Computed values

Compound	Space group	Case	Theory	Remark	Result	experimental value
Co3B (tricobalt boride)	No. 62	compare: mixture	PBEsol	-	volume calculated with the PBEsol functional 9.02 A^3/atom; E_f (PBEsol) -0.222 eV/atom; largest magnetic moment on any atom in GGA-PBEsol 1.19 μB	volume = 9.54 Å³/atom (diffraction)
CsCl-type LiAg	No. 221	compare: structure	PBEsol	-	volume calculated with the PBEsol functional 15.02 A^3/atom; E_f (PBEsol) -0.188 eV/atom	volume = 15.90 Å³/atom (diffraction)
NbMoSeS2	No. 11	compare: mixture	PBEsol	-	volume calculated with the PBEsol functional 17.60 A^3/atom; E_f (PBEsol) -0.942 eV/atom	-
cubic CaZrF6	Fm-3m	compare: mixture	PBEsol	-	volume calculated with the PBEsol functional 19.26 A^3/atom; E_f (PBEsol) -3.844 eV/atom	-
AgAl	No. 198	compare: mixture	PBEsol	-	volume calculated with the PBEsol functional 16.36 A^3/atom; E_f (PBEsol) -0.057 eV/atom	AgAl (R-3m): volume = 17.18 Å³/atom (diffraction)
CaCdSn	No. 189	compare: structure	PBEsol	-	volume calculated with the PBEsol functional 25.60 A^3/atom; E_f (PBEsol) -0.546 eV/atom	-
PdBe12	I4/mmm	compare: mixture	PBEsol	-	volume calculated with the PBEsol functional 8.37 A^3/atom; E_f (PBEsol) -0.065 eV/atom	-
Li2NiF4 (lithium tetrafluoronickelate(II))	No. 139	compare: mixture	PBEsol	-	volume calculated with the PBEsol functional 9.65 A^3/atom; E_f (PBEsol) -2.368 eV/atom; largest magnetic moment on any atom in GGA-PBEsol 1.52 μB	-
ErInTe2	R-3m	compare: elements	PBEsol	4f levels left out	volume calculated with the PBEsol functional 31.51 A^3/atom; E_f (PBEsol) -0.923 eV/atom	-
SrPtGe	No. 62	compare: structure	PBEsol	-	volume calculated with the PBEsol functional 20.98 A^3/atom; E_f (PBEsol) -0.812 eV/atom	-
Li2AuSb	No. 216	compare: mixture	PBEsol	-	volume calculated with the PBEsol functional 17.23 A^3/atom; E_f (PBEsol) -0.552 eV/atom	volume = 16.71 Å³/atom (diffraction)
CuMo3Te4	No. 2	compare: mixture	PBEsol	-	volume calculated with the PBEsol functional 22.38 A^3/atom; E_f (PBEsol) -0.161 eV/atom	-
Pd2Cu2Zn3Sn	R-3m	compare: mixture	PBEsol	-	volume calculated with the PBEsol functional 14.19 A^3/atom; E_f (PBEsol) -0.280 eV/atom	-
YNi2RhPt2	No. 65	compare: mixture	PBEsol	-	volume calculated with the PBEsol functional 15.63 A^3/atom; E_f (PBEsol) -0.528 eV/atom; largest magnetic moment on any atom in GGA-PBEsol 0.00 μB	-
LiGe	P4/mmm	compare: structure	PBEsol	-	volume calculated with the PBEsol functional 15.27 A^3/atom; E_f (PBEsol) -0.305 eV/atom	LiGe (I41/a): volume = 17.23 Å³/atom (293 K, diffraction)
Li3Cu2SbO6	No. 12	compare: mixture	PBEsol	-	volume calculated with the PBEsol functional 9.70 A^3/atom; E_f (PBEsol) -1.417 eV/atom; largest magnetic moment on any atom in GGA-PBEsol 0.56 μB	-